UMn2Ge2 (I4/mmm): theory against experiment

### Band gap
| source | value | notes |
|---|---|---|
| PBEsol+SOC | 0.00 eV | calculated |
| AM05 | 0.00 eV | calculated |
| DFT-PBEsol | 0.00 eV | calculated |
| DFT-r2SCAN | 0.00 eV | calculated |
| DFT (LDA) | 0.00 eV | calculated |
| HISS | 0.00 eV | calculated |
| DFT-PBE | 0.00 eV | calculated |
| MS0 | 0.00 eV | calculated |
| DFT-HSE06 | 0.00 eV | calculated |
| experiment | 0 eV | a metal, no gap |

### Volume
| source | value | notes |
|---|---|---|
| MACE-MPA-0 (machine-learned potential) | 16.56 Å³/atom | calculated |
| PET-OMat-S (machine-learned potential) | 16.54 Å³/atom | calculated |
| DFT-r2SCAN | 18.25 Å³/atom | calculated |
| DFT (LDA) | 15.27 Å³/atom | calculated |
| DFT-PBEsol | 15.82 Å³/atom | calculated |
| DFT-PBE | 16.61 Å³/atom | calculated |
| experiment | 17.12 Å³/atom | diffraction |